Calculated properties

At the MACE-MPA-0+D3(BJ) (machine-learned potential) level, InAlO3 in Cm, monoclinic shows a bulk modulus B0 of 166 GPa.

According to PET-OMat-S (machine-learned potential), Ga3P2Sb in I-4m2, tetragonal has a bulk modulus B0 of 62 GPa.

In experiments on TaC (rock salt, Fm-3m), the bulk modulus is 283 GPa (single crystal, from measured single-crystal elastic constants). At the PBE level, zinc-blende tantalum(IV) carbide shows a bulk modulus B0 of 227 GPa.

At the LDA level, Ga3As2Sb in I-4m2, tetragonal shows a bulk modulus B0 of 66 GPa.

At the PBE level, ScGaAl2N4 in P3m1, trigonal shows a bulk modulus B0 of 169 GPa.

At the MACE-MPA-0 (machine-learned potential) level, Mg2CdZnO4 in P3m1 shows a bulk modulus B0 of 104 GPa.

Experimentally, CdTe (F-43m) has a bulk modulus of 42.5 GPa (zincblende, ultrasonic). At the MACE-MPA-0 (machine-learned potential) level, cadmium(II) telluride (CdTe) shows a bulk modulus B0 of 33 GPa.

Experiment gives PbTiO3 (tetragonal perovskite, P4mm) a bulk modulus of 88 GPa (single crystal, Brillouin light scattering). At the PBE level, cubic lead titanium oxide (started as Pmmm) shows a bulk modulus B0 of 172 GPa.

At the PBEsol level, calcium dibromide (CaBr2) in Pnnm, orthorhombic (on the lattice of CaCl2) shows a bulk modulus B0 of 47 GPa.

According to PET-OMAD-S+D3(BJ) (machine-learned potential), GaAlAs2 in P-4m2 has a bulk modulus B0 of 71 GPa.

Experiment gives CuI (F-43m) a bulk modulus of 35.5 GPa. According to PBE, wurtzite cuprous iodide in P63mc, hexagonal has a bulk modulus B0 of 39 GPa.

According to PBE, Cu2S in Cmcm has a bulk modulus B0 of 50 GPa.

According to LAK, Al3PAs2 in I-4m2 has a bulk modulus B0 of 78 GPa.

According to MACE-MPA-0 (machine-learned potential), Ti4Ru5Ni in P4/mmm has a bulk modulus B0 of 219 GPa.

At the GFN1-xTB (tight binding) level, Ga2PAs in Pmn21, orthorhombic (on the lattice of In2PAs) shows a bulk modulus B0 of 28 GPa.

In the lab, Al2O3 (R-3c) shows a bulk modulus of 253.5 GPa (295 K, Voigt-Reuss-Hill average of measured elastic constants). At the RPBE level, sapphire (aluminium oxide) shows a bulk modulus B0 of 222 GPa.